Computed values

Y2TiSiO7 (Cm)
functional: PBE0
calculated lowest direct bandgap: 7.14 eV
theoretical density: 3.99 g cm⁻³

K5LiO2S (P4/mmm)
functional: HSE
calculated lowest direct bandgap: 2.53 eV

Pd5CdSe (P4/mmm)
functional: r²SCAN
energy width of the hyperbolic regime: 0.00 eV
C*_ab: 3
CIE L*: 81
a* (redness/greenness): 1
b*: 2
plasma energy (minimum over polarisation directions): 3.02 eV

mullite-type Bi2Al4O9, temperature: 300, bands: hse06, carriers: holes, doping: 19
functional: AMSET (r2SCAN's bands fitted to HSE06's, with spin-orbit coupling)
μ_h (AMSET, 300 K): 9 cm²/Vs
hole drift mobility along the second-best axis at T = 300 K from AMSET: 5 cm²/Vs
polar optical phonon (POP) fraction of intrinsic hole scattering at 300 K: 99 %
1/τ_POP (holes, pure crystal, 300 K): 111.0 per ps
μ_h (p = 10¹⁹ cm⁻³, 300 K, AMSET): 9 cm²/Vs
σ (p = 10¹⁹ cm⁻³, 300 K, AMSET): 14 S/cm

Zr3CN2 (P-3m1), wavelength: 800, thickness: 10
functional: PBEsol, for the best-conducting or the mean polarisation
remark: above a zero of ε1 at 2.28 eV that is too damped to count
ħω_p of the lowest plasmon (most conductive polarisation or polarisation average): 15.48 eV

Ta3Re3Si2B (P-62m)
functional: linear response in PBEsol
λ: 0.60

β-CdUO4
functional: r2SCAN+D4
E_form: -2.69 eV/atom

PbO (C2/c)
functional: r2SCAN+rVV10
calculated VBM–CBM gap: 2.35 eV
experiment: PbO (phase not stated): band gap 1.9 eV (298 K)

cristobalite-type BPO4 (I-4)
functional: HSE
average volume per atom: 10.7 Å³/atom
experiment: volume 10.38 Å³/atom (diffraction)

SrZr4(AsO4)6 (R-3)
functional: G₀W₀@r2SCAN
minimum direct G0W0 band gap (r2SCAN starting point): 7.59 eV
offset of the smallest direct gap above the band gap in G0W0 starting from r2SCAN: 0.01 eV

Tl3SI (P4mm)
functional: r²SCAN
total magnetic moment per atom: 0.00 μB per atom

InAlS3 (Cc)
functional: HSE06+D3
total magnetic moment per atom: 0.00 μB per atom

thortveitite (Sc2Si2O7) (C2/m)
functional: r2SCAN+rVV10
remark: without LO-TO splitting
highest Γ-point phonon frequency: 1163 cm-1

Na2Si2Se5 (Cmcm)
functional: HSE
calculated lowest direct bandgap: 3.55 eV

BiSbSe2Br2 (P3m1)
functional: r2SCAN+rVV10
minimum directional electron effective mass: 0.29 m_0
heaviest principal electron mass: 1.78 m_0
DOS effective mass of electrons m_de: 0.48 m_0
energy separation to the next conduction band at the CBM: 0.44 eV
smallest splitting between the lowest and next conduction bands near the conduction band minimum: 0.29 eV
smallest principal effective mass of holes: 1.19 m_0

LuAlO3 (P63/mmc)
functional: HSE
calculated VBM–CBM gap: 5.30 eV

HgCd2S3 (P3m1)
functional: r2SCAN, of the electrons alone, at long wavelengths
n_max − n_min: 0.613
refractive index: 2.518

Ba4PtSe3 (R-3m)
functional: r2SCAN+rVV10
E_form: -1.96 eV/atom

WO2Br2 (Cc)
functional: HSE06+D3
average volume per atom: 21.8 Å³/atom

La4Yb (R-3m)
functional: isotropic Eliashberg theory in PBEsol
isotropic Eliashberg T_c: 10.3 K

Th2TcN3 (Immm)
functional: r²SCAN
E_form: -1.47 eV/atom

Ca3AlN3 (P21/c)
functional: r2SCAN, of the electrons alone, at long wavelengths
refractive index: 2.298
n_max − n_min: 0.041

SrCa2(O2)3 (I4/mmm)
functional: r²SCAN
average volume per atom: 12.7 Å³/atom

Tb2NiAsP (P63/mmc)
functional: PBEsol, at 300 K with vibrations
PBEsol volume at 300 K including vibrational effects: 19.46 Å³/atom

Li3Cl (P63/m)
functional: r²SCAN
theoretical density: 0.83 g cm⁻³
energy relative to competing phases: 312 meV per atom
cohesive energy: 2.23 eV/atom
DOS(E_F): 0.36 per eV per atom

ZnTe (F-43m)
functional: r2SCAN+rVV10
hot-electron energy loss rate due to polar optical phonons: 0.296 eV/ps
mean time between polar phonon emissions by a hot electron: 53.9 fs
hot-electron effective mass: 0.134 m_0
hot-hole cooling rate due to polar phonons: 0.583 eV/ps
polar LO-phonon emission time τ_em of hot holes: 27.3 fs
hot-hole effective mass m_h*: 0.551 m_0

KPt2Se3 (R-3m)
functional: r2SCAN+rVV10
static dielectric constant: 11.1

OsB (P-6m2)
functional: r²SCAN
average volume per atom: 10.3 Å³/atom

Li4Zn5Si3 (P-6m2)
functional: r2SCAN+rVV10
solar absorptance α_s (flat surface): 34 %
localized surface plasmon resonance quality factor −ε_1/ε_2 at 633 nm: 0.00
R at 633 nm: 56 %
T_vis (daylight, 10 nm thick film): 25 %
polarization-dependent reflectance difference (633 nm): 42 points

MgZn(SeCN)4 (R3)
functional: r²SCAN
ε_∞: 3.24
frequency of the lowest-lying optic mode at the zone centre: 32 cm-1
highest Γ-point phonon frequency including LO–TO splitting: 2202 cm-1

Cs2In2(Te4O10)(TeO3)2 (P-1)
functional: HSE
ε_∞: 3.26
frequency of the lowest-lying optic mode at the zone centre: 25 cm-1
highest Γ-point phonon frequency including LO–TO splitting: 820 cm-1

BaPd (Pm-3m)
functional: r²SCAN
average volume per atom: 29.0 Å³/atom